Calculated properties

Crystal; Symmetry; Case; Method; Remark; Result; experiment
Ta3NiO8; Cm; -; DFT-PBEsol; -; calculated band gap 0.00 eV; -
Fe4IrPdSi2; P-4m2; -; DFT (LDA); doubtful: it relaxed to a cell whose proportions differ from the given one's by over 8%; volume 11.6 Å³ per atom; -
orthorhombic Pt2U; Cmcm, #63; -; DFT (r2SCAN); -; net moment 0.64 μB per atom; -
triclinic ZnHgSe2; P1, #1; ordered Cm structure with 58% unlike-atom pairs; MS1; -; calculated band gap 0.22 eV; -
Ti7Fe4Co2; C2/m; at 3 GPa; DFT-PBEsol; -; "longest distance from Fe to its first shell of neighbours 2.900 Å; change in volume -1.723 %"; -
hexagonal Pd2ZrMg; P63/mmc, #194; -; vdW-DF-cx; -; density of states within about 0.2 eV of the Fermi level 0.644 states/eV per atom; -
tetragonal Cu4Pd; P42/m, #84; under biaxial strain of +1.2% in the (001) plane; v2-sregTM; -; density of states within about 0.4 eV of the Fermi level 0.314 states/eV per atom; -
B2 RuGa; Pm-3m; +0.75% biaxial strain in the (001) plane; PET-OMAD-S (machine-learned potential); -; volume 13.4 Å³ per atom; unstrained RuGa (Pm-3m): volume 13.64 Å³/atom (diffraction)
tetragonal Cd3Hg2S4Se; I-4m2, #119; -; sX-LDA; -; calculated smallest direct gap 0.936 eV; -
tetragonal Pt7Cr; I4/mmm, #139; -; DFT-PBEsol; -; volume 14.7 Å³ per atom; -
Cs2ZnSi; Cmcm; -1% biaxial strain in the (001) plane; hybrid DFT (HSE06); -; volume 38.4 Å³ per atom; -
orthorhombic Ir10CrV; Imm2, #44; -; DFT-PBEsol; -; density of states within about 0.4 eV of the Fermi level 0.866 states/eV per atom; -
tetragonal MnCuSr2O3Se; P4/nmm, #129; -; SOGGA; -; net moment 0.50 μB per atom; -
orthorhombic molybdenum monoarsenide; Cmcm, #63; constrained to the NbAs lattice; DFT (LDA); -; density of states within about 0.4 eV of the Fermi level 0.825 states/eV per atom; -
orthorhombic nickel monosilicide; Pmmn, #59; +5.4% shear, axes [010] and [100]; optPBE-vdW; -; "density of states within about 0.2 eV of the Fermi level 0.321 states/eV per atom; mean Fermi velocity 5.507 10⁵ m/s; energy relative to the unstrained cell 11.48 meV/atom; shear stress 5.702 GPa"; -
rhombohedral In2YKCl6; R3, #146; +3% shear, axes [1-100] and [0001]; hybrid DFT (HSE06); doubtful; mean electron mass 0.89 electron masses; -